RuAl in P-6m2; PET-OMat-S (machine-learned potential); mean atomic volume 14.1 Å³/atom; vs measured: RuAl (Pm-3m): volume = 13.39 Å³/atom (diffraction)